Calculated properties

According to r2SCAN, trigonal cesium vanadium molybdenum oxide CsVMo₂O₈ (#164) has a largest local spin magnetic moment μ_spin of 1.686 μB. According to SevenNet-l3i5 (machine-learned potential), HfSn3O8 (Cmmm) has a mean atomic volume of 11 Å3/atom. At the WC level, orthorhombic ordered Ta₀.₅Nb₀.₅MoP₂ (#25) shows a density of states within about 0.2 eV of the Fermi energy of 0.374 states/eV per atom. At the PET-OMat-S+D3(BJ) (machine-learned potential) level, monoclinic lanthanum tantalum oxide LaTaO₄ (#13) shows a mean atomic volume of 14 Å3/atom. Experiment gives LaTaO4 (Cmc21) a volume of 13.63 Å³/atom (diffraction). At the SevenNet-l3i5 (machine-learned potential) level, rhombohedral Hf₂Zr₃CN₄ (#166) shows a bulk modulus B0 of 252 GPa. According to PBE, rhombohedral ordered Sn₀.₂Si₀.₈ (#166) (-1.2% equibiaxial strain in (101̄0)) has a mean atomic volume of 23 Å3/atom. According to MACE-MPA-0 (machine-learned potential), hexagonal Ni₂P (-3.6% uniaxial strain parallel to [0001]) has an elastic strain energy of 4.889 meV/atom and a uniaxial stress (tension positive) of -3.712 GPa. According to MACE-MPA-0 (machine-learned potential), SrCaRuO4 (I4mm) has a mean atomic volume of 13 Å3/atom. At the PBE+D3(BJ) level, trigonal ordered GaTe₀.₅Se₀.₅ (#156) (4 GPa) shows a mean atomic volume of 25 Å3/atom. According to SevenNet-0+D3(BJ) (machine-learned potential), trigonal bismuth indium gallium oxide BiInGa₂O₆ (#164) has a Voigt–Reuss–Hill shear modulus of 53.94 GPa, an isotropic Young's modulus in the Voigt–Reuss–Hill (VRH) scheme of 145.4 GPa, an elastic stiffness c11 of 206.8 GPa, an elastic stiffness c12 of 124.3 GPa, an elastic stiffness c13 of 135.5 GPa and an elastic stiffness c33 of 238.5 GPa. According to PBE, HfSnSe4 (P4/mmm) has a mean atomic volume of 25 Å3/atom. At the PBEsol level, rhombohedral ordered AgTa₀.₅Nb₀.₅O₃ (#146) shows a mean atomic volume of 12 Å3/atom. At the PBE level, monoclinic ordered PtNiSi₀.₅Ge₁.₅ (#6) (-2% equibiaxial strain in (001)) shows a density of states within about 0.2 eV of the Fermi energy of 0.369 states/eV per atom. At the PBE level, monoclinic La₄S₅O (#8) shows a theoretical bandgap energy of 2.2 eV. According to revPBE, PbGe (F-43m) (remark: without LO-TO splitting) has a maximum zone-center phonon frequency (no LO-TO splitting) of 164 1/cm. At the PBEsol level, monoclinic Pt₃Fe intermetallic (#12) shows a mean atomic volume of 14 Å3/atom. When Pt3Fe (Pm-3m) is measured, the volume is 14.42 Å³/atom (diffraction). According to r2SCAN, tetragonal TiMoAgCu₂ intermetallic (#107) has a mean atomic volume of 14 Å3/atom. According to GFN1-xTB (tight binding), trigonal Bi₃Te₂Se (#156) has a mean atomic volume of 29 Å3/atom. According to PET-MAD-S 1.6+D3(BJ) (machine-learned potential), tetragonal AlPS₄ (#112) has an E_form of -0.8 eV per atom. According to HSE06@PBE, rhombohedral gallium aluminum oxide GaAlO₃ (#161) ((0001) biaxial strain, ε∥ = -3%, ε⊥ = 0) has a theoretical lowest direct bandgap of 6.033 eV. When GaAlO3 (alloy, R-3c) is measured, the band gap is 6.45 eV (film, XPS energy-loss onset). According to r2SCAN+D3(BJ)-ATM, Sn3ZnO4 (P-1) has an E_form of -1.3 eV per atom. At the PBEsol level, In2Al5AsSb4P2 (Cm) (-0.5% uniaxial strain along [100]) shows a mean atomic volume of 27 Å3/atom. At the PBE level, monoclinic nickel tungsten oxide NiWO₄ (#13) (+2.4% uniaxial strain parallel to [100]) shows an a-axis lattice constant of 4.725 angstrom, a unit-cell parameter b of 5.662 angstrom, a unit-cell parameter c of 4.940 angstrom, a calculated density of 7.702 g/cc, a mean nearest-neighbor separation of 1.900 angstrom and a minimum first-shell distance around Ni of 2.054 angstrom. Experiment gives NiWO4 (monoclinic wolframite, P2/c) a = 4.599, c = 4.907 Å (diffraction, on the paper's own axes). At the PET-MAD-S 1.6 (machine-learned potential) level, orthorhombic Ti₃Mo₃Al₄ intermetallic (#38) (remark: without LO-TO splitting) shows a maximum zone-center phonon frequency (no LO-TO splitting) of 515 1/cm. According to PBE, anatase HfO₂ has a theoretical bandgap energy of 4.5 eV. When HfO2 (phase not stated) is measured, the band gap is 6.0 eV. At the PBE level, orthorhombic vanadium tantalum oxide VTaO₄ (#65) shows a longitudinal wave speed cL in a polycrystal of 6.719 km/s, a transverse wave speed cT in a polycrystalline solid of 3.591 km/s and a Debye temperature from elastic wave velocities of 532.4 K. At the PET-MAD-S 1.6 (machine-learned potential) level, 2H-CuGaO₂ (+3% equibiaxial strain in (0001)) shows an elastic strain energy of 17.11 meV/atom and a ⟨σ∥⟩ (tension positive) of 7.919 GPa. At the PBEsol level, tetragonal Ti₇C₃N₄ (#107) (+2% equibiaxial strain in (001)) shows an a-axis lattice constant of 3.059 angstrom, a unit-cell parameter c of 29.49 angstrom, a calculated density of 5.142 g/cc, a mean nearest-neighbor separation of 2.096 angstrom, a minimum first-shell distance around Ti of 2.079 angstrom and a longest center-to-vertex distance in the Ti coordination polyhedron of 2.163 angstrom. According to PBE, orthorhombic barium calcium titanium oxide Ba₂CaTi₃O₉ (#38) (-1.5% equibiaxial strain in (001)) has a longest center-to-vertex distance in the O coordination polyhedron of 1.963 angstrom and an out-of-plane strain normal to (001) of 1.021 %. At the PBEsol level, a two-dimensional (2D) nanosheet of ZrPtSSe₃ (remark: doubtful) shows an IP of 5.4 eV. At the PBEsol level, orthorhombic BaTeF₆ (#43) (+2% uniaxial strain parallel to [010]) shows a mean atomic volume of 16 Å3/atom. In experiments on unstrained BaTeF6 (Fdd2), the volume is 16.11 Å³/atom (diffraction). At the PBE level, tetragonal TaNb₂Ru₉ intermetallic (#123) (-2.4% uniaxial strain parallel to [110]) shows a density of states within about 0.4 eV of the Fermi energy of 1.110 states/eV per atom, an elastic strain energy of 10.40 meV/atom and a uniaxial stress (tension positive) of -9.558 GPa.